Calculated properties

In2Si2S3O3 [P1], +2% uniaxial strain along [001], other dimensions held
functional: B3PW91
theoretical VBM–CBM gap: 3.09 eV

LaSc2In3 [P4/mmm]
functional: vdW-DF-cx
theoretical VBM–CBM gap: 0.00 eV

B1 PbTe, +2.25% uniaxial strain along [110], other dimensions held
functional: GGA-PBEsol
theoretical VBM–CBM gap: 0.58 eV
measured: unstrained PbTe (rock salt, Fm-3m): band gap 0.32 eV (300 K, earlier experiment)

SiTe2 [Ibam], at 6 GPa
functional: r²SCAN+D4
theoretical VBM–CBM gap: 0.00 eV

ordered Mg0.25Zn0.25Cd0.5Te [Cm], -1.5% biaxial strain in the (010) plane
functional: DD-r²SCANH
theoretical VBM–CBM gap: 2.31 eV

BaZrSe3 [Cmmm], on the lattice of BaZrS3
functional: GGA-PBEsol
theoretical VBM–CBM gap: 0.00 eV

TiNbSi2 [C2/m]
functional: MS-B86bl
theoretical VBM–CBM gap: 0.00 eV

In2Ga3N3Sb2 [R3m]
functional: r²SCAN
theoretical VBM–CBM gap: 0.00 eV

tetragonal BaTiO3 [P4mm], -1.6% biaxial strain in the (110) plane
functional: HSE
theoretical VBM–CBM gap: 3.27 eV
measured: unstrained BaTiO3 (tetragonal, P4mm): band gap 3.2 eV (approximate)

ordered Ga0.4Al0.6P0.8As0.2 [Imm2], at 2 GPa
functional: RS-DDH
theoretical VBM–CBM gap: 2.15 eV

Ba2ScRuO6 [Fm-3m]
functional: HSE
remark: not the ground state
theoretical VBM–CBM gap: 1.89 eV

LuTaO4 [I41/a], on the lattice of LuVO4
functional: RS-DDH+SOC
theoretical VBM–CBM gap: 6.67 eV

AgCdAsS4 [I-4], on the lattice of AgZnAsS4
functional: GW (G₀W₀@r²SCAN)
theoretical VBM–CBM gap: 2.70 eV

ordered TaSe0.75S1.25 [P3m1]
functional: sX-LDA
theoretical VBM–CBM gap: 0.00 eV

MgTaIrZn [F-43m]
functional: HSE
theoretical VBM–CBM gap: 0.32 eV

BaRhSnGe2 [I4mm], on the lattice of BaNiSnGe2
functional: BEEF-vdW
theoretical VBM–CBM gap: 0.00 eV

NiTeSe4 [P-1]
functional: HISS+SOC
theoretical VBM–CBM gap: 0.00 eV

Yb2AgPtSb2 [P-4m2]
functional: r²SCAN
theoretical VBM–CBM gap: 0.00 eV

HfTiN2O [I4mm], -0.8% biaxial strain in the (110) plane
functional: GLLB-SC
theoretical VBM–CBM gap: 2.31 eV

SnGe2Te3 [Cm]
functional: GGA-PBEsol
theoretical VBM–CBM gap: 0.22 eV

Sc2ZnC [P6_3/mmc]
functional: HSE
theoretical VBM–CBM gap: 0.00 eV

rutile SnO2, +4.5% shear strain between [100] and [001]
functional: DD-r²SCANH
theoretical VBM–CBM gap: 3.68 eV
measured: SnO2 (P42/mnm): band gap 3.6 eV (n-type)

CaHfN2 [R-3m]
functional: EV93
theoretical VBM–CBM gap: 0.80 eV

NiAs-type NbS [P6_3/mmc], -3% biaxial strain in the (10-10) plane
functional: HSE
theoretical VBM–CBM gap: 0.00 eV

CdLu2SiO6 [R-3]
functional: EV93
theoretical VBM–CBM gap: 3.61 eV

Ta3Mo3Sb2 [R32]
functional: HISS
theoretical VBM–CBM gap: 0.00 eV

NaCaAt3 [P6_3/mmc], at 2 GPa
functional: HSEsol
theoretical VBM–CBM gap: 2.28 eV

ordered Sc0.25In0.25Al0.5N [P2/m], at 4 GPa
functional: MVS
theoretical VBM–CBM gap: 2.38 eV

A15 Ta3Au [Pm-3n], -1% biaxial strain in the (001) plane
functional: r²SCAN
theoretical VBM–CBM gap: 0.00 eV
measured: unstrained Ta3Au (A15, Pm-3n): band gap 0 eV (a metal, no gap)

AuZn2AlTe4 [I-42m], on the lattice of AgZn2AlTe4
functional: HSE
theoretical VBM–CBM gap: 1.55 eV

ordered CdGeAs0.5P1.5 [C2], -2% uniaxial strain along [100]
functional: vdW-DF-cx
theoretical VBM–CBM gap: 0.37 eV

ordered Al0.625In0.375 [Amm2]
functional: HSE
theoretical VBM–CBM gap: 0.00 eV